Simulation summary

Calculations on Y3CoTe (P21/m, No. 11) with DFT (LDA) (remark: doubtful: it includes the strain energy of another functional's geometry) yield a heat of formation of -0.69 eV atom⁻¹. Calculations on Nb2CrFe3 (P63/mmc, No. 194) with BEEF-vdW yield a total magnetic moment per atom of 0.32 μB per atom. Calculations on a two-dimensional structure of SbSeCl (R-3m, No. 166) (thickness 1 layer) with HSE06+D3 yield a conduction-band effective mass of 0.20 m₀. With BEEF-vdW, we obtain for a substitutional F atom (FSi) (site 2 of 3) in open-framework Si (Si24) (on 1 of 36 sublattice sites) a computed energy of the lowest unoccupied state relative to the highest occupied state of 0.000 eV. Calculations on the neutral Sr vacancy (VSr) (site 3 of 4) in Sr6IrRh (Amm2, No. 38) (24-site supercell) with DFT-r2SCAN yield a largest host-atom relaxation distance of 0.539 Å. Calculations on Zr3Nb2N5 (C2/m, No. 12) with DFT-r2SCAN yield a unit-cell parameter a of 10.67 Å, a b of 3.193 Å, a c-axis lattice parameter of 7.771 Å, a ρ_calc of 7.612 g/cc, an average nearest-neighbor distance ⟨dNN⟩ of 2.225 Å and a ∠(a, c) of the conventional cell of 119.2 degrees. Calculations on a (100) slab of PdCuIn4 (I422, No. 97) (d_slab = 6.6 Å) with EV93 yield a work function Φ of 3.64 eV. Calculations on Li4NbFe3O12 (P2) with HSEsol (remark: not the ground state) yield a computed largest gap near EF of 1.102 eV, a computed energy of the lowest unoccupied state relative to the highest occupied state of 1.102 eV and a largest on-site spin moment of 2.691 μB. With HSE12, we obtain for a two-dimensional structure of RhPoBr (C2/m, No. 12) (3-layer slab) a computed minimum direct band gap of 2.009 eV. Calculations on a (110) slab of TiAu2Al (P4/mmm, No. 123) (d_slab = 4.3 Å) with DFT-r2SCAN yield an average nearest-neighbor distance ⟨dNN⟩ of 2.675 Å, a distance between the top and bottom atomic planes of the slab of 2.573 Å and a minimum interatomic distance of 2.651 Å. Calculations on an Al substitutional on Ni (AlNi) in RuNi2Ga3 (P4/mmm, No. 123) (on 1 of 8 sublattice sites) with DFT (LDA) yield a density of states N(E) averaged over approximately EF ± 0.4 eV of 0.425 states/eV per atom. Calculations on a (101) slab of ZnAl2Se4 (I-42m, No. 121) (d_slab = 9.7 Å) with sX-LDA yield a computed energy gap of 2.62 eV. Experiment gives ZnAl2Se4 (I-4) a band gap of 3.52 eV (at 13 K, by optical spectroscopy, on a single crystal). Calculations on Cr3Pt5 (Cmmm, No. 65) with r2SCAN+rVV10 yield a volume of 14.6 A^3/atom. Calculations on the neutral Ta vacancy (VTa) (site 1 of 2) in Ti3Ta2Nb2Ru7 (Pm, No. 6) (28-site supercell) with r2SCAN+D3(BJ)-ATM yield a density of states N(E) averaged over approximately EF ± 0.4 eV of 0.586 states/eV per atom. Calculations on NbSi7N8O4 (P1, No. 1) (middle pair) with BEEF-vdW yield a total spin magnetic moment of the cell of 2 μB and a largest on-site spin moment of 0.735 μB. Calculations on an Y substitutional on Pr (YPr) in PrPd3S4 (Pm-3n, No. 223) (on 1 of 4 sublattice sites) with MACE-MPA-0 (machine-learned potential) yield a substitution energy of 0.08 eV. Calculations on AgGaTeSe (I212121, No. 24) with DFT-r2SCAN yield a mean interatomic distance between selenium and its 4 nearest neighbouring atoms of 2.550 Å. Calculations on KIrS2 (R3m, No. 160) with DFT-HSE06 yield a computed largest gap near EF of 2.312 eV and a computed energy of the lowest unoccupied state relative to the highest occupied state of 2.312 eV. With PET-OMat-S (machine-learned potential), we obtain for a neutral H interstitial (H_i) in AuSn2Sb (R-3m, No. 166) (28-atom host supercell, chemical potentials taken from the elemental phases) an E_form of 0.88 eV. With r2SCAN+D3(BJ)-ATM, we obtain for the neutral P vacancy (VP) (5-fold site) in Sc3Rh7P4 (C2/m, No. 12) (28-atom host supercell, chemical potentials taken from the elemental phases) (remark: doubtful: it includes the strain energy of another functional's geometry) an E_form of 3.68 eV. Calculations on Fr4K2I5Cl (P-3m1, No. 164) with DFT-PBEsol yield a heat of formation of -1.65 eV atom⁻¹. Calculations on a neutral Cu-on-Zn antisite (CuZn) in Cu3Zn (C2/m, No. 12) (32-site supercell) with DFT-HSE06 yield a density of states N(E) averaged over approximately EF ± 0.4 eV of 0.207 states/eV per atom. With DFT (LDA), we obtain for a (010) slab of Ag2GeS3 (P21/c, No. 14) (d_slab = 9.7 Å) an IP of 5.89 eV. Calculations on TaVFe (Imma) with DFT-r2SCAN yield a bulk modulus K of 246 GPa.